In experiments on TiO2 (I41/amd), the thermal conductivity is 13.9 W/(m K) (film, 345 nm, in the basal plane, 295 K, beam-offset time-domain thermoreflectance) and the thermal conductivity is 4.3 W/(m K) (film, 345 nm, along c, 295 K, time-domain thermoreflectance). In experiments on TiO2 (anatase, I41/amd), the thermal conductivity is 5.7 W/(m K) (300 nm polycrystalline sputtered film, through-thickness, electrical conductivity below 3 S/m, pulsed light heating thermoreflectance). According to PET-MAD-S 1.6 (machine-learned potential), anatase titanium dioxide (I41/amd) (+1% biaxial strain in the (100) plane) has a Tr(κL)/3 at 300 K of 7.287 W/(m·K), a lattice thermal conductivity perpendicular to the c axis at 300 K of 8.632 W/(m·K), a c-axis lattice thermal conductivity at 300 K of 4.597 W/(m·K) and a mean κ_lat of the monoisotopic crystal at T = 300 K of 7.303 W/(m·K).
Measurements on Si0.5Ge0.5 (diamond-type random alloy, Fd-3m) find a highest zone-centre phonon of 490 cm⁻¹ (film, 300 K, Raman scattering). According to PET-OMat-S (machine-learned potential), ordered Si0.5Ge0.5 (P-6m2) (+1.2% shear strain between [0001] and [11-20]) (remark: without LO-TO splitting) has a highest-frequency Γ mode without LO–TO splitting of 448 cm⁻¹.
According to DFT-HSE06, ordered GaP0.2As0.8 (I-4m2) (+0.8% biaxial strain in the (001) plane) has a cell volume per atom of 22.6 A^3/atom.
At the PET-OMat-S (machine-learned potential) level, CaGa2S4 (Cccm) shows a formation enthalpy of -1.11 eV/atom.
According to DFT-PBEsol, Ta2NbAsP2 (Amm2) (-1% uniaxial strain along [001]) has a theoretical bandgap energy of 0.00 eV.
At the HLE17 level, IrCu7 (Fm-3m) shows a DOS within ~0.2 eV of EF of 0.304 states/eV per atom.
At the DFT-PBEsol level, Hf6CdAg5 (Cmm2) (remark: without LO-TO splitting) shows a highest-frequency Γ mode without LO–TO splitting of 171 cm⁻¹.
At the PBEsol on HSE06 bands+SOC level, Ba2NH (P-3m1) shows a directionally averaged electron mobility at 300 K of 56.39 cm²/Vs, a μe,ab (300 K) of 60.98 cm²/Vs and an electron mobility μe in the c direction at 300 K of 47.22 cm²/Vs.
According to DFT-PBEsol, NiGeO3 (R-3) has a single-crystal elastic constant C44 of 89.19 GPa, a maximum atom-resolved spin moment of 1.568 μB, a Voigt-Reuss-Hill Poisson ratio ν_VRH of 0.301, a longitudinal acoustic velocity (polycrystalline average) of 7.362 km s⁻¹, a transverse wave speed cT in a polycrystalline solid of 3.924 km s⁻¹ and a Debye temperature ΘD from the average sound velocity of 615.0 K.
At the DFT-r2SCAN level, Ga2AlNAs2 (P3m1) (on the lattice of In2AlNAs2) shows an avg. NN distance rNN of 2.294 angstrom and a mean radius of the first coordination shell around the gallium site of 2.265 angstrom.
At the PET-OMAD-S (machine-learned potential) level, IrPt3 (P4/mmm) shows a single-crystal elastic constant C44 of 113.3 GPa, a Voigt-Reuss-Hill Poisson ratio ν_VRH of 0.351, a longitudinal acoustic velocity (polycrystalline average) of 4.334 km s⁻¹, a transverse wave speed cT in a polycrystalline solid of 2.074 km s⁻¹ and a Debye temperature ΘD from the average sound velocity of 282.9 K.
According to DFT-HSE06, MgSi (Pnma) (remark: doubtful: it includes the strain energy of another functional's geometry) has a formation enthalpy of -0.03 eV/atom.